Calculated properties

* monoclinic TaIr5 in C2/m, on the lattice of TaPt5: DFT-r2SCAN bulk modulus 263 GPa
* tetragonal Ti2Nb2MoNi in P4mm, +1.5% biaxial strain in the (110) plane: HISS near-Fermi-level density of states (DOS, window half-width ≈ 0.2 eV) 0.727 states/eV per atom
* ScInB2O6 in R-3: DFT-PBEsol average volume per atom 10.2 Å³ per atom
* MnAu3Cd in P21/m: HISS net magnetization 0.92 Bohr magnetons per atom
* Heusler MnCo2Ge, -1% biaxial strain in the (111) plane: DFT-r2SCAN near-Fermi-level density of states (DOS, window half-width ≈ 0.2 eV) 0.310 states/eV per atom, average electron speed at the Fermi level 5.462 10⁵ m/s, near-EF spin polarization 81.25 %, largest on-site spin moment 3.233 Bohr magnetons, strain energy per atom 3.425 meV/atom, half-trace of the in-plane stress tensor (compression negative) -4.707 GPa [experiment: unstrained MnCo2Ge (Fm-3m): ordered moment = 3.25 μB (for Mn, XMCD)]
* tetragonal CeRuAsO in P4/nmm: rev-vdW-DF2 (remark: doubtful: it includes the strain energy of another functional's geometry) E_form -1.92 eV atom⁻¹
* tetragonal RhPt5 in P4/mmm, +1.5% biaxial strain in the (001) plane: r2SCAN-L near-Fermi-level density of states (DOS, window half-width ≈ 0.2 eV) 1.860 states/eV per atom
* triclinic AlGa4NP4 in P1, -0.8% biaxial strain in the (001) plane: PET-OMAD-S (machine-learned potential) average volume per atom 17.7 Å³ per atom
* tetragonal SrPd2GaAl in I-4m2: MACE-MPA-0 (machine-learned potential) (remark: without LO-TO splitting) top zone-centre optical mode 216 1/cm
* Mg3Sn2ZnO6 in P4mm, at 3 GPa: HSE06+D3 average volume per atom 14.5 Å³ per atom
* rhombohedral Cu2Cr3TaS8 in R-3m, spins parallel: DFT-HSE06 near-Fermi-level density of states (DOS, window half-width ≈ 0.4 eV) 0.033 states/eV per atom, near-EF spin polarization -19.50 %, largest on-site spin moment 2.762 Bohr magnetons
* SeO2 in P42/mbc, +4.5% shear strain between [110] and [001]: B3LYP absorption edge at α = 10 μm⁻¹ 5.767 eV, reflectance at 589 nm 10.88 %, refractive index n (λ = 589 nm) 1.984, 589 nm extinction coefficient 0.000, refractive index n (λ = 193 nm) 2.890, 193 nm extinction coefficient 0.880 [experiment: unstrained SeO2 (P42/mbc): refractive index = 1.76 (at 589 nm)]